DFT results

## rhombohedral ordered Mg$_{0.75}$Zn$_{0.25}$O (No. 166), -1% uniaxial deformation along [0001]
DFT-r2SCAN results
volume: 9.3 Å³/atom

## hexagonal BBaFO$_3$Zn (No. 174)
DFT (LDA) results
volume: 12.9 Å³/atom
lab value: volume 13.59 Å³/atom (diffraction)

## CsCl-type RhZn
DFT (LDA) results
volume: 12.8 Å³/atom

## tetragonal LaOTe (No. 139)
PET-OMAD-S+D3(BJ) (machine-learned potential) results
volume: 23.8 Å³/atom

## tetragonal AlAsPTl (No. 115)
PET-OMAD-S (machine-learned potential) results
volume: 24.8 Å³/atom

## tetragonal ordered AgIn$_{0.5}$Ga$_{0.5}$S$_2$ (No. 121)
DFT-PBEsol results
volume: 22.3 Å³/atom

## trigonal BrGaHg (No. 156)
r2SCAN+rVV10 results
volume: 28.5 Å³/atom

## MgZnO2 (I41/amd), at 5 GPa
DFT-r2SCAN results
volume: 9.3 Å³/atom

## spinel ZnGa2O4 (Fd-3m), -1.5% uniaxial strain along [110]
DFT-r2SCAN results
volume: 10.3 Å³/atom

## cubic BaPRb (No. 216)
DFT-r2SCAN results
volume: 39.3 Å³/atom

## tetragonal AlAsCa$_4$ (No. 123)
DFT (LDA) results
volume: 29.8 Å³/atom

## tetragonal Cl$_5$Cs$_2$Mo (No. 123)
DFT-PBEsol results
remark: not the ground state
volume: 33.2 Å³/atom

## rhombohedral Al$_6$GaP$_7$ (No. 160)
PBEsol+D3(BJ) results
volume: 19.9 Å³/atom

## cubic BNi$_6$Y$_2$ (No. 225)
r2SCAN+rVV10 results
volume: 12.9 Å³/atom

## Ga2S2Te (Cc)
r2SCAN+D3(BJ) results
volume: 25.3 Å³/atom

## monoclinic Br$_4$ClIn$_3$Na$_2$ (No. 12)
DFT-PBEsol results
volume: 30.1 Å³/atom

## Mg6CdZnS8 (P4/mmm)
DFT-PBEsol results
volume: 17.6 Å³/atom

## monoclinic ordered K$_{0.5}$Na$_{0.5}$NbO$_3$ (No. 6)
DFT-PBEsol results
volume: 12.6 Å³/atom

## TiCu4Al (F-43m)
MS-B86bl results
volume: 13.0 Å³/atom

## cubic BaBiKO$_6$W (No. 216)
DFT-PBEsol results
volume: 15.2 Å³/atom

## hexagonal AlRbSi (No. 187)
PET-OMAD-S (machine-learned potential) results
volume: 29.7 Å³/atom

## monoclinic Cu$_5$Ge (No. 12)
HISS results
volume: 12.4 Å³/atom

## tetragonal Hf$_3$Si$_2$ (No. 127), -3% (110) biaxial strain
HSE03 results
volume: 17.4 Å³/atom

## tetragonal AgLa$_5$ (No. 123)
vdW-DF-cx results
volume: 31.2 Å³/atom

## Zr3TiV4Ge4 (I4mm)
DFT-PBEsol results
volume: 16.0 Å³/atom

## orthorhombic ordered LaCo$_2$Si$_{0.5}$Ge$_{1.5}$ (No. 38)
DFT-PBEsol results
remark: doubtful: it relaxed to a cell whose proportions differ from the given one's by over 8%
volume: 16.3 Å³/atom

## rhombohedral AsNaSe$_2$ (No. 166)
DFT-HSE06 results
volume: 22.9 Å³/atom
lab value: AsNaSe2 (Pc): volume 25.47 Å³/atom (100 K, diffraction)

## trigonal AgAl$_3$Cu$_2$ (No. 164)
mBEEF results
volume: 13.9 Å³/atom

## tetragonal AlTa$_2$W (No. 123)
LAK results
volume: 17.3 Å³/atom

## Mo3SiGe5 (C2)
DFT-PBEsol results
volume: 14.6 Å³/atom

## cubic Cr$_2$Rh (No. 227)
HISS results
volume: 11.8 Å³/atom

## NbRu7 (P-6m2)
BEEF-vdW results
volume: 14.4 Å³/atom